{"formula": "Ga4N3F3", "sg": "C2", "case": "on the lattice of Al4N3F3", "xc": "PBEsol", "theoretical E_gap [eV]": 2.0}
{"formula": "rhombohedral ordered Mg0.5Zn0.5Se", "sg": "R3m", "xc": "PBE", "theoretical E_gap [eV]": 1.6}
{"formula": "CdI2", "case": "two-dimensional crystal, isotropic in-plane strain of -3%", "xc": "PBEsol", "theoretical E_gap [eV]": 2.2}
{"formula": "tetragonal BiPbPd", "sg": "I4mm", "case": "(001) in-plane biaxial strain of +1.5%, no out-of-plane cell relaxation", "xc": "optB88-vdW", "theoretical E_gap [eV]": 0.0}
{"formula": "orthorhombic TiZrBa2O6", "sg": "Amm2", "xc": "B3LYP", "theoretical E_gap [eV]": 4.6, "expt.": "TiZrBa2O6 (alloy, Pm-3m): band gap 3.3 eV (diffuse reflectance)"}
{"formula": "goethite (HFeO2)", "sg": "Pnma", "case": "(010) plane strained biaxially by +3%", "xc": "WC", "theoretical E_gap [eV]": 0.4}
{"formula": "18H-SiC", "sg": "P3m1", "xc": "PBEsol+D3(BJ)", "theoretical E_gap [eV]": 1.9, "expt.": "SiC (21R): band gap 2.85 eV (4 K, indirect, exciton energy gap (exciton binding energy not added))"}
{"formula": "rhombohedral SnI2", "sg": "R-3m", "xc": "PBE0", "theoretical E_gap [eV]": 2.9, "expt.": "SnI2 (C2/m): band gap 2.4 eV"}
{"formula": "rhombohedral NbNaO3", "sg": "R3m", "case": "(0001) plane strained biaxially by -1.5%", "xc": "GW (G0W0 from PBE)", "theoretical E_gap [eV]": 3.8, "expt.": "unstrained NbNaO3 (Pbcm): band gap 3.4 eV (photoconductivity)"}
{"formula": "orthorhombic TiSiO4", "sg": "Cmmm", "xc": "PBE0", "theoretical E_gap [eV]": 3.4}
{"formula": "LaScB2O6", "sg": "R-3", "case": "+1.5% uniaxial strain along [11-20], other dimensions held", "xc": "vdW-DF-C09", "theoretical E_gap [eV]": 4.6}
{"formula": "monoclinic Sn4Cu3Au4Pd", "sg": "C2/m", "xc": "r2SCAN", "theoretical E_gap [eV]": 0.0}
{"formula": "tetragonal ordered Ta0.5Nb0.5Ru", "sg": "P4/mmm", "case": "(001) plane strained biaxially by +2.25%", "xc": "PBEsol", "theoretical E_gap [eV]": 0.0}
{"formula": "trigonal SnSi5C6", "sg": "P3m1", "xc": "GLLB-SC", "theoretical E_gap [eV]": 1.7}
{"formula": "trigonal AlIn2As3", "sg": "P3m1", "case": "uniaxially strained by -3.6% along [11-20], zero transverse strain", "xc": "B3LYP", "theoretical E_gap [eV]": 1.3}
{"formula": "cubic CuCoNb6", "sg": "Pm-3", "case": "uniaxially strained by +1.6% along [001], zero transverse strain", "xc": "r2SCAN", "theoretical E_gap [eV]": 0.0}
{"formula": "2H-NbSe2", "sg": "P6_3/mmc", "xc": "PBEsol", "theoretical E_gap [eV]": 0.0, "expt.": "band gap 0 eV (a metal, no gap)"}
{"formula": "ordered W0.5Mo0.5Te2", "case": "two-dimensional crystal", "xc": "HSE06@PBE", "theoretical E_gap [eV]": 1.6}
{"formula": "trigonal YLaS3", "sg": "P3m1", "case": "uniaxial strain ε = +3.6% along [0001]", "xc": "GW (G0W0 from PBE)", "theoretical E_gap [eV]": 3.3, "expt.": "unstrained YLaS3 (P21/m): band gap 2.0 eV (at an unstated temperature)"}
{"formula": "monoclinic Ge11Sn", "sg": "Cm", "xc": "LDA", "theoretical E_gap [eV]": 0.0}
{"formula": "cubic Rh3O4", "sg": "Fd-3m", "xc": "WC", "remark": "doubtful: the gap is so narrow that the bands may be crossed or inverted", "theoretical E_gap [eV]": 0.1}
{"formula": "LiSbO3", "sg": "R-3", "case": "-4.5% biaxial strain in the (11-20) plane", "xc": "HSE06@PBE", "theoretical E_gap [eV]": 4.5}
{"formula": "ferroelectric orthorhombic ZrO2", "case": "(001) plane strained biaxially by -0.5%", "xc": "PBE0@PBE", "theoretical E_gap [eV]": 6.6, "expt.": "unstrained ZrO2 (P21/c): band gap 5.5 eV"}
{"formula": "hexagonal MoTaS4", "sg": "P-6m2", "case": "sheared by +2.25% between the [1-100] and [11-20] axes", "xc": "LDA", "theoretical E_gap [eV]": 0.0}